Calculated properties

## GaMn4Sr2Si3 (Amm2)
PET-OMat-S (machine-learned potential) results
cell volume per atom: 18 Å³/atom

## AlMnNb (P63/mmc), opposite spins on successive (11-20) layers
r²SCAN results
cell volume per atom: 16 Å³/atom

## ThCr2Si2-type Rh2BaAs2 (I4/mmm), under uniaxial strain of +1% in the [001] direction
WC results
cell volume per atom: 21 Å³/atom

## beta-tin Si
HSE12 results
cell volume per atom: 15 Å³/atom
observed: Si (Fd-3m): volume = 20.02 Å³/atom (298 K, diffraction)

## Au4MnGa (Cmmm)
GGA-PBEsol results
cell volume per atom: 16 Å³/atom

## Zn4CdO5 (I4/mmm), -1% (001) biaxial strain
HSE results
cell volume per atom: 11 Å³/atom

## Re2Ta2S6TeSe (Cm)
PET-OMAD-S (machine-learned potential) results
cell volume per atom: 20 Å³/atom

## AlGa4BAs6 (P3m1), -1% (11-20) biaxial strain
r²SCAN results
cell volume per atom: 21 Å³/atom

## Sc2CI2 (P-3m1), -1.5% (0001) biaxial strain
rev-vdW-DF2 results
cell volume per atom: 22 Å³/atom

## Bi2Ca4O (I4/mmm)
HSE results
cell volume per atom: 27 Å³/atom

## Cs2Rb2KCuSb2 (R-3m)
GGA-PBEsol results
cell volume per atom: 40 Å³/atom

## NiPt4Fe5 (Pmmm)
LDA results
cell volume per atom: 13 Å³/atom

## TaCuF6 (P42/mcm)
r²SCAN results
cell volume per atom: 13 Å³/atom

## RhNiAl3 (P3m1)
LDA results
cell volume per atom: 14 Å³/atom

## W3GaC2 (P63/mmc)
r²SCAN results
cell volume per atom: 12 Å³/atom

## BiTaSc (I4/mmm)
r²SCAN results
cell volume per atom: 22 Å³/atom

## NiSr2SO6 (I4/m)
r²SCAN results
cell volume per atom: 11 Å³/atom

## TiPdGe (Pnma), -1% biaxial strain in the (100) plane
r²SCAN results
cell volume per atom: 15 Å³/atom
observed: unstrained TiPdGe (P-62m): volume = 15.52 Å³/atom (293 K, diffraction)

## AgV2O6 (P-1), under an applied pressure of 8 GPa
PET-OMat-S (machine-learned potential) results
cell volume per atom: 11 Å³/atom

## Ta7Ge (Pm-3)
r²SCAN results
cell volume per atom: 18 Å³/atom

## Nb2Se (P4/nmm), -2% biaxial strain in the (001) plane
r²SCAN+D3(BJ) results
cell volume per atom: 18 Å³/atom
observed: unstrained Nb2Se (C2/m): volume = 18.51 Å³/atom (diffraction)

## RuTi2 (P-3m1)
GGA-PBEsol results
cell volume per atom: 15 Å³/atom

## NiSiP2 (Ima2)
GGA-PBEsol results
cell volume per atom: 17 Å³/atom

## Sn2Co2Ca (I4/mmm)
HISS+SOC results
cell volume per atom: 20 Å³/atom